We ran HSE06+D3(BJ) on diarsenic triselenide (space group #12) (+1.5% strain applied along the [100] axis) and found that its lowest optical phonon frequency at Γ (imaginary shown as negative) is 53.31 cm-1.
We ran r2SCAN on Co3Pt6NiPd2 (space group #2) and found that its density of states N(E) averaged over approximately E_F ± 0.4 eV is 0.712 states/eV per atom, its electron spin polarization in an energy window around E_F is -38.94 %, its maximum zone-centre vibrational frequency of the computational cell is 235.7 cm-1 and its largest single-site spin moment (m_max) is 2.219 μB.
When Rb2MgCdF6 (space group #225) is calculated with PBEsol (remark: without LO-TO splitting), the highest optical phonon frequency at Γ is 491 cm-1.
We ran SevenNet-l3i5 (machine-learned potential) on AlGaB2Sb3As (space group #6) and found that its longitudinal acoustic velocity (polycrystalline average) is 4.275 km/s, its v_t (polycrystal) is 2.243 km/s and its Debye characteristic temperature from elastic data is 264.6 K.
In the lab, Si (diamond, Fd-3m) shows a Grüneisen parameter of 0.44. We ran PBEsol on BC8 elemental silicon (remark: doubtful: the k-mesh, or the interpolation on it, may be too coarse) and found that its mode-averaged Grüneisen parameter at room temperature is 0.008.
Measurements on CsAs (P-62m) find a volume of 37.44 Å³/atom (diffraction). When CsAs (space group Cmcm) is calculated with LDA, the average volume per atom is 35.2 A^3/atom.
When Cd3ZnSTe3 (space group #38) is calculated with HSE06, the electron effective mass m* is 0.13 m_e.
In experiments on SrSnO3 (Pnma), the volume is 13.07 Å³/atom (diffraction). When SrSnO3 (space group C2/m) is calculated with r²SCAN+rVV10, the average volume per atom is 14.7 A^3/atom.
We ran LDA on CuHg2AlSe4 (space group #121) and found that its average volume per atom is 24.1 A^3/atom.
When Al4NP2As (space group #160) (cell parameters taken from Ga4NP2As) is calculated with PBEsol (remark: without LO-TO splitting), the highest optical phonon frequency at Γ is 675 cm-1.
When Sr2PtCu (space group #160) is calculated with HSE06, the computed energy gap is 0.00 eV.
In experiments on BaZnOS (Cmcm), the volume is 19.47 Å³/atom (240 K, diffraction). When barium zinc oxysulfide (space group #186) is calculated with r²SCAN+D3(BJ)-ATM, the average volume per atom is 21.2 A^3/atom.
When InAl3Sb4 (space group #121) (+1% (100) biaxial strain) is calculated with PBEsol (remark: without LO-TO splitting), the highest optical phonon frequency at Γ is 320 cm-1.
When CsZn2BO3Cl2 (space group #155) is calculated with SevenNet-0 (machine-learned potential), the bulk modulus K is 29 GPa.
When scheelite-type yttrium orthoarsenate is calculated with AK13, the computed lowest direct band-gap energy E_dir is 5.348 eV.
We ran r²SCANh+SOC on BaCaBeSb2 (space group Cmc21) (at 0.5 GPa) and found that its computed energy gap is 0.62 eV.
When TiCrRu5Ir (space group #38) (at 12 gigapascals) is calculated with r2SCAN, the a is 3.726 angstrom, the unit-cell edge length b is 7.520 angstrom, the cell length c is 7.500 angstrom, the crystal density is 12.60 g cm⁻³, the average distance from each atom to its closest neighbor is 2.577 angstrom and the shortest Cr–neighbor distance in the first coordination shell is 2.546 angstrom.
We ran r2SCAN on Na2LiMoF6 (space group #225) and found that its average volume per atom is 12.6 A^3/atom.
We ran PET-OMat-S (machine-learned potential) on Mo4Ni3 (space group #191) (remark: without LO-TO splitting) and found that its highest optical phonon frequency at Γ is 367 cm-1.
When Hg2Zn3S3Te2 (space group #160) (cell parameters taken from Cd2Zn3S3Te2) is calculated with PET-MAD-S 1.6 (machine-learned potential) (remark: without LO-TO splitting), the highest optical phonon frequency at Γ is 323 cm-1.
When Zn4InGaO7 (space group #194) (ε_biax = -3.6% in the (11-20) plane, all other strains zero) is calculated with HSE06, the computed lowest direct band-gap energy E_dir is 3.001 eV.
We ran PBEsol on La3ZnSn2 (space group #123) and found that its elastic stiffness constant C33 is 81.27 GPa, its elastic stiffness constant C44 is 34.34 GPa, its orientationally averaged unscreened plasma frequency is 3.530 eV, its Drude ħω_p (ab-plane component) is 3.797 eV, its unscreened plasma frequency along c is 2.923 eV and its directionally averaged resistivity–mean free path product is 16.03 10⁻¹⁶ Ω m².
We ran GAM on Al4PAs2Sb (space group #111) (+2.4% strain applied along the [110] axis) and found that its average volume per atom is 24.9 A^3/atom.
We ran r2SCAN on Ti8Fe2ZnCd (space group #139) (+0.75% strain applied along the [001] axis) and found that its lowest optical phonon frequency at Γ (imaginary shown as negative) is 106.7 cm-1.